Computed values

* Ti2Cr4Si5 in Ibam: r²SCAN maximum spin moment within an atomic sphere 1.24 μ_B, total energy of the lowest non-AM ordering minus that of the lowest AM ordering -35 meV per magnetic atom
* cubic TiFeRhSn in No. 216: r²SCAN maximum spin moment within an atomic sphere 2.20 μ_B
* orthorhombic Zr6Fe2Au in No. 71: r²SCAN maximum spin moment within an atomic sphere 1.77 μ_B
* tetragonal HfTi2AuN in No. 123: r²SCAN maximum spin moment within an atomic sphere 0.38 μ_B, total energy of the lowest non-AM ordering minus that of the lowest AM ordering -36 meV per magnetic atom
* MnTcO4Cl in C2/m: r²SCAN+U maximum spin moment within an atomic sphere 4.20 μ_B
* CoSb2F12 in P-1: r²SCAN+U+rVV10 maximum spin moment within an atomic sphere 2.66 μ_B
* monoclinic Ce6B2C3Br3 in No. 10: r²SCAN maximum spin moment within an atomic sphere 0.90 μ_B
* ZnMnGa4Se8 in P-4: r²SCAN+rVV10 maximum spin moment within an atomic sphere 4.25 μ_B
* Na2RuO4 in P21/c: r²SCAN maximum spin moment within an atomic sphere 0.82 μ_B, total energy of the lowest non-AM ordering minus that of the lowest AM ordering -0.4 meV per magnetic atom
* Sc6FeRu5 in Immm: r²SCAN maximum spin moment within an atomic sphere 2.78 μ_B
* monoclinic CaMnO2 in No. 11: r²SCAN+U maximum spin moment within an atomic sphere 4.27 μ_B
* rhombohedral MnInGaS4 in No. 160: r²SCAN+rVV10 maximum spin moment within an atomic sphere 3.94 μ_B
* brownmillerite-type Sr2Fe2O5 in No. 46: r²SCAN+U maximum spin moment within an atomic sphere 3.89 μ_B, total energy of the lowest non-AM ordering minus that of the lowest AM ordering -32 meV per magnetic atom [measured: Sr2Fe2O5 (Pnma): ordered moment 4.5 μB (for Fe, 77 K)]
* orthorhombic SnV2WO8 in No. 65: r²SCAN+U maximum spin moment within an atomic sphere 1.51 μ_B
* tetragonal ScFeGe in No. 129: r²SCAN maximum spin moment within an atomic sphere 2.87 μ_B [measured: ScFeGe (P-62m): ordered moment 0.53 μB (for Fe, at 4 K, by neutron diffraction, on a single crystal)]
* orthorhombic Zr2Fe2In in No. 65: r²SCAN maximum spin moment within an atomic sphere 2.26 μ_B
* MnIr2 in Pnma: r²SCAN maximum spin moment within an atomic sphere 3.39 μ_B, mean spin splitting ⟨ΔE_s⟩ of the filled bands (topmost 1 eV) 0.043 eV, average spin splitting in the lowest 1 eV of unoccupied states 0.057 eV, maximum spin polarisation of the current 13 %, total energy of the lowest non-AM ordering minus that of the lowest AM ordering 20 meV per magnetic atom
* hexagonal ZrFeC in No. 189: r²SCAN maximum spin moment within an atomic sphere 1.71 μ_B
* monoclinic CaHgF5 in No. 15: r²SCAN maximum spin moment within an atomic sphere 0.33 μ_B, total energy of the lowest non-AM ordering minus that of the lowest AM ordering -8.4 meV per magnetic atom
* CsRbNpO4 in I4mm: r²SCAN+U maximum spin moment within an atomic sphere 0.95 μ_B
* monoclinic TlTcBr6 in No. 12: r²SCAN+rVV10 maximum spin moment within an atomic sphere 1.83 μ_B
* monoclinic Mo2P4O15 in No. 14: r²SCAN+U maximum spin moment within an atomic sphere 0.43 μ_B, total energy of the lowest non-AM ordering minus that of the lowest AM ordering -1.9 meV per magnetic atom
* orthorhombic FeGaAl in No. 47: r²SCAN maximum spin moment within an atomic sphere 1.92 μ_B
* Na3Fe(CO3)(PO4) in P21/m: r²SCAN+U maximum spin moment within an atomic sphere 3.46 μ_B
* Co(NO3)2·2H2O in P21/c: r²SCAN+U+rVV10 maximum spin moment within an atomic sphere 2.62 μ_B, mean spin splitting ⟨ΔE_s⟩ of the filled bands (topmost 1 eV) 0.013 eV, average spin splitting in the lowest 1 eV of unoccupied states 0.010 eV, total energy of the lowest non-AM ordering minus that of the lowest AM ordering -0.1 meV per magnetic atom
* tetragonal MoCo2Ru in No. 123: r²SCAN maximum spin moment within an atomic sphere 1.33 μ_B, mean spin splitting ⟨ΔE_s⟩ of the filled bands (topmost 1 eV) 0.137 eV, average spin splitting in the lowest 1 eV of unoccupied states 0.16 eV, maximum spin polarisation of the current 9 %, total energy of the lowest non-AM ordering minus that of the lowest AM ordering 8.4 meV per magnetic atom
* orthorhombic GdPdSn in No. 62: r²SCAN maximum spin moment within an atomic sphere 7.12 μ_B, total energy of the lowest non-AM ordering minus that of the lowest AM ordering -2.5 meV per magnetic atom
* monoclinic La2Cr3Si4 in No. 14: r²SCAN maximum spin moment within an atomic sphere 2.98 μ_B, total energy of the lowest non-AM ordering minus that of the lowest AM ordering -110 meV per magnetic atom
* monoclinic Tl3In3CrBr8 in No. 12: r²SCAN+U+rVV10 maximum spin moment within an atomic sphere 3.60 μ_B
* triclinic NiClF3 in No. 1: r²SCAN+U+rVV10 maximum spin moment within an atomic sphere 1.61 μ_B
* cubic K2ZnMnF6 in No. 225: r²SCAN+U maximum spin moment within an atomic sphere 4.24 μ_B
* TlPdI2Br6 in P1: r²SCAN+rVV10 maximum spin moment within an atomic sphere 0.38 μ_B